DFT-PBE predicts that tetragonal KInTe₂ (space group I4/mcm) has a lowest optical phonon at the zone centre (negative if imaginary) of 47.73 cm⁻¹. DFT-r2SCAN gives orthorhombic ordered Ge₀.₂₅Si₀.₇₅ (space group Cmcm) (uniaxial [001] strain of +3%) a volume of 21.1 Å³/atom. HSE06+D3(BJ) gives orthorhombic germanium(IV) sulfide (space group Ibam) (+2.4% (001) biaxial strain, out-of-plane dimension fixed) a computed smallest direct gap of 3.289 eV. HSE06@PBE gives a sheet of SnSe (-2% biaxial strain in its plane) a computed smallest direct gap of 1.230 eV. DFT-PBEsol gives Ba2YNbO6 (space group Fm-3m) (-3% uniaxial strain along [111]) a hole mass (harmonic mean over directions) of 1.406 m_e, an energy relative to the unstrained cell of 7.703 meV/atom and a uniaxial stress, positive in tension of -5.588 GPa. DFT-PBEsol gives tetragonal ZrCd₂ (space group I4/mmm) (+3% (001) biaxial strain, out-of-plane dimension fixed) a mean distance to the nearest neighbour of 3.084 Å, a shortest distance from Zr to its first shell of neighbours of 3.109 Å and a longest distance from Zr to its first shell of neighbours of 3.212 Å. PBE0@PBE gives monoclinic CaSeS (space group Cc) a computed smallest direct gap of 2.318 eV. AM05 gives hexagonal NbPbS₂ (space group P6₃/mmc) (remark: doubtful) a density of states within about 0.2 eV of the Fermi level of 0.362 states/eV per atom. GW (G0W0 from PBEsol) predicts that monoclinic ordered In₀.₂₅Ga₀.₅Al₀.₂₅Sb (space group Pm) has a computed smallest direct gap of 0.784 eV. GLLB-SC predicts that tetragonal SrZrO₂Br₂ (space group P4mm) (remark: doubtful) has a hole mass (harmonic mean over directions) of 1.598 m_e. SevenNet-0 (machine-learned potential) predicts that monoclinic ordered Hf₀.₅Ti₀.₅NbSi₄ (space group Cm) has a volume of 15.3 Å³/atom. DFT-PBEsol predicts that NaCuSe (space group P4/nmm) (+2% uniaxial strain along [110]) has an energy relative to the unstrained cell of 0.860 meV/atom and a uniaxial stress, positive in tension of 0.779 GPa. DFT (LDA) predicts that rhombohedral Pb₅C₃Ge₂ (space group R3m) has a density of states within about 0.2 eV of the Fermi level of 0.275 states/eV per atom. DFT-PBEsol predicts that cubic YPb₃ (space group Pm3̄m) (10 GPa) has a density of states within about 0.2 eV of the Fermi level of 0.523 states/eV per atom and a mean Fermi velocity of 7.689 10⁵ m/s. HSE03 predicts that a sheet of SnNiBr4 has an electron affinity of 4.23 eV. HSE06@PBE predicts that tetragonal ordered Al₀.₅Ga₀.₅Sb (space group P4̄m2) has a computed band gap of 0.88 eV. GW (G0W0 from PBE) gives monoclinic ordered Ga₀.₅In₀.₅BN₂ (space group Cm) a computed band gap of 3.07 eV. DFT-PBE gives trigonal Sn₂GeSeTe₂ (space group P3m1) (remark: without LO-TO splitting) a highest zone-center phonon frequency of 161 cm-1. optB86b-vdW gives trigonal ordered ReSe₁.₅Te₀.₅ (space group P3̄m1) a formation energy of 0.00 eV/atom. DFT-PBE gives monoclinic CsRbLi₄Cl₆ (space group C2/m) (ε_biax = +0.5% in the (001) plane) a volume of 24.7 Å³/atom. SCC-DFTB (tight binding) gives open-framework silicon (Si24) a volume of 22.0 Å³/atom. Measurements on Si (Fd-3m) find a volume of 20.02 Å³/atom (298 K, diffraction). SevenNet-0 (machine-learned potential) predicts that PbTi2ZrS6 (space group P4/mmm) (remark: doubtful: it relaxed to a cell whose proportions differ from the given one's by over 8%) has an elastic constant C44 of 7.56 GPa, a Poisson's ratio (Hill average) of 0.406, a longitudinal speed of sound in a polycrystal of 4.688 km/s, a transverse speed of sound in a polycrystal of 1.867 km/s and an elastic Debye temperature of 232.5 K. r2SCAN+rVV10 gives rhombohedral ordered Ga₀.₇₅Al₀.₂₅P (space group R3m) (6 GPa) a computed band gap of 1.62 eV. GW (G0W0 from PBE) gives cubic LAO (ε_biax = +2.25% in the (001) plane) a computed band gap of 4.26 eV. As measured, unstrained LaAlO3 (amorphous) has a band gap of 5.6 eV. WC predicts that orthorhombic CaSnZr₂O₆ (space group Pmm2) (remark: doubtful: it relaxed to a cell whose proportions differ from the given one's by over 8%) has a hole mass (harmonic mean over directions) of 1.866 m_e. DFT-PBEsol predicts that cubic TaW (space group Pm3̄m) (remark: doubtful: it includes the strain energy of another functional's geometry) has an energy relative to the Amm2 structure of -26.82 meV/atom. LAK predicts that Rb2ZnSeSO6 (space group R-3m) (remark: doubtful: it includes the strain energy of another functional's geometry) has a formation energy of -1.66 eV/atom. DFT-PBE predicts that orthorhombic TaNbO₅ (space group Pmm2) (uniaxially strained by -3% along [001], zero transverse strain) has a mean distance to the nearest neighbour of 1.906 Å, a shortest distance from Ta to its first shell of neighbours of 1.902 Å and a longest distance from Ta to its first shell of neighbours of 2.222 Å. DFT-HSE06 gives tetragonal lead iron tantalate (space group P4/mmm) (cell parameters taken from Ba₂FeTaO₆) a net magnetic moment of 0.50 μB/atom. DFT-PBE predicts that trigonal AlYO₃ (space group P3m1) has a volume of 12.6 Å³/atom. Measurements on AlYO3 (P63/mmc) find a volume of 12.34 Å³/atom (diffraction). DFT-PBE predicts that theta-Ga₂Cu (space group P4/mmm) has a formation energy of 0.02 eV/atom. DFT-PBEsol gives hexagonal IrCo₇ (space group P6̄m2) (+3% (0001) biaxial strain, out-of-plane dimension fixed) a computed band gap of 0.00 eV.